Calculated properties

crystal, symmetry, system, functional, remark, V/N [Å^3/atom], measured
NbWSe4, P-6m2, -, PBE+D3(BJ), -, 20, -
Al2In2BiAs2Sb, "Pmm2, No. 25", uniaxially strained by -2% along [010], PET-OMat-S (machine-learned potential), -, 30, -
Y2GeSiO7, "Cm, No. 8", -1% (010) biaxial strain, PBE, -, 14, -
GaPN2, "P-62m, No. 189", -, rev-vdW-DF2, -, 12, -
VSSe, P3m1, -, PBE+D3(BJ), -, 18, -
Cu2CoMnO4, "I-4m2, No. 119", -, PW91, -, 10, -
pilsenite (Bi4Te3), R-3m, +1.5% biaxial strain in the (0001) plane, GFN1-xTB (tight binding), -, 32, unstrained Bi4Te3 (R-3m): volume = 34.22 Å³/atom (diffraction)
BiFeO3, R3m, -, PBEsol, doubtful, 12, "BiFeO3 (R3c): volume = 12.36 Å³/atom (296 K, diffraction)"
tetragonal calcium titanium trioxide, -, uniaxially strained by +1.5% along [100], PBE, -, 12, "unstrained CaTiO3 (I4/mcm): volume = 11.76 Å³/atom (298 K, diffraction)"
lead nickel tungstate (Pb2NiWO6), "Fm-3m, No. 225", uniaxially strained by +2% along [001], MACE-MPA-0 (machine-learned potential), -, 13, -
Ba8Sb4OH2, "I4/mmm, No. 139", -, PBEsol, -, 33, -
ScPb2TaO6, "Pmm2, No. 25", -, SevenNet-l3i5 (machine-learned potential), -, 14, -
ordered Sr0.5Ca0.5RuO3, "I-42m, No. 121", uniaxially strained by +1.5% along [100], SevenNet-l3i5 (machine-learned potential), -, 12, -
ordered Ge0.75Si0.25O2, "P2/m, No. 10", -, PET-OMat-S+D3(BJ) (machine-learned potential), -, 9, -
GaAl5As6, "Pmm2, No. 25", -, GFN1-xTB (tight binding), -, 22, -
In6P3As2Sb, "P-4m2, No. 115", -, GFN1-xTB (tight binding), -, 28, -
Pt4GeSi3, R3m, -, MACE-MPA-0 (machine-learned potential), -, 15, -
CoAuB2, "Amm2, No. 38", -, PBEsol, -, 10, -
RuCoNiSi6, I4mm, -, PBE, -, 14, -
hexagonal Laves phase HfFe2, -, -, CHGNet 0.3.0 (machine-learned potential), -, 14, -
L12 PtCu3, -, under an applied pressure of 5 GPa, MACE-MPA-0 (machine-learned potential), -, 13, -
Al3PAs2, "P3m1, No. 156", -, LDA, -, 22, -
ZrSi4C5, "P3m1, No. 156", -, PET-OMAD-S (machine-learned potential), -, 11, -
ordered Mg0.25Zn0.25Cd0.5O, "Cmc2_1, No. 36", -, r2SCAN, -, 14, -
wurtzite magnesium telluride, -, -, PBEsol, -, 33, volume = 33.00 Å³/atom (diffraction)
TiTa2Si6, C222, -, PBEsol, -, 14, -
TaMoC2, "R-3m, No. 166", under an applied pressure of 9 GPa, PET-MAD-S 1.6 (machine-learned potential), -, 10, -
AuSbTeSe, R3m, -, r2SCAN, -, 25, -
Ge5Si2C, "P3m1, No. 156", uniaxially strained by +3% along [11-20], MACE-MPA-0 (machine-learned potential), -, 20, -
ordered Ga0.75Al0.25P0.75Sb0.25, "Amm2, No. 38", -, LDA, -, 22, -
ordered W0.75Mo0.25S2, "P-6m2, No. 187", +3% (0001) biaxial strain, GFN1-xTB (tight binding), -, 18, -
ordered In0.5Ga0.5Se, "P-6m2, No. 187", -, PBE+D3, -, 28, -